DFT results

We ran PBE on TaSbO5 in Cmcm and found that its theoretical min. direct gap is 1.631 eV. We ran GW (G0W0@PBE) on ordered Sc₀.₅In₀.₂₅Al₀.₂₅N in Cmmm (+2% uniaxial strain along [100]) and found that its theoretical min. direct gap is 1.755 eV. When ordered Ba₀.₅Sr₀.₅Hf₀.₅Ti₀.₅O₃ in Pmm2 (-1.5% biaxial strain in the (001) plane) is calculated with LDA, the theoretical min. direct gap is 2.613 eV. We ran HSE06@PBE on ordered Ga₀.₂₅Al₀.₇₅N in Cm (-1.5% biaxial strain in the (001) plane) and found that its theoretical min. direct gap is 4.999 eV. In experiments on Ga0.25Al0.75N (alloy, wurtzite, P63mc), the band gap is 5.25 eV (film, 300 K, deep-UV photoluminescence). We ran r2SCAN+rVV10 on defect chalcopyrite ZnGa₂S₄ and found that its theoretical min. direct gap is 2.904 eV. We ran r2SCANh on cubic ZnSe and found that its theoretical min. direct gap is 2.580 eV. In the lab, it shows a band gap of 2.69 eV (direct). We ran HSE06 on ordered Mg₀.₂₅Zn₀.₇₅Se in P3m1 (+4.5% biaxial strain in the (0001) plane) and found that its theoretical min. direct gap is 2.034 eV. When Li2GeO3 in Cmc21 (-2.4% biaxial strain in the (001) plane) is calculated with r²SCAN, the theoretical min. direct gap is 4.541 eV. Experiment gives unstrained Li2GeO3 (Cmc21) an optical gap of 6.0 eV. We ran revPBE on ordered Mg₀.₇₅Cd₀.₂₅O in Cm and found that its theoretical min. direct gap is 1.694 eV. We ran LDA on sodium bismuth titanium oxide (NaBiTi₂O₆) in I4̄2m and found that its theoretical min. direct gap is 2.156 eV. In experiments on Bi0.5Na0.5TiO3 (rhombohedral perovskite, R3c), the band gap is 3.07 eV (powder, UV-vis absorption). We ran PBEsol on silver sodium fluoride (AgNaF₂) in R3̄m and found that its theoretical min. direct gap is 1.562 eV. When Ga3P2Sb in I-4m2 (-4.5% biaxial strain in the (110) plane) is calculated with PBE, the theoretical min. direct gap is 0.226 eV. Experimentally, Ga3P2Sb (alloy, F-43m) has a band gap of 1.7 eV (film, spectroscopic ellipsometry). We ran r²SCAN on Ga3LuO6 in Cm and found that its theoretical min. direct gap is 2.660 eV. We ran vdW-DF on gamma-AlH₃ (+1% uniaxial strain along [100]) and found that its theoretical min. direct gap is 3.595 eV. In experiments on unstrained AlH3 (R-3c), the optical gap is 3.72 eV (powder, UV-vis diffuse reflectance absorption edge). We ran PBEsol on MoSeTe in P-6m2 and found that its theoretical min. direct gap is 0.564 eV. We ran PBEsol on ordered Cd₀.₅Zn₀.₅F₂ in Cmmm and found that its theoretical min. direct gap is 2.862 eV.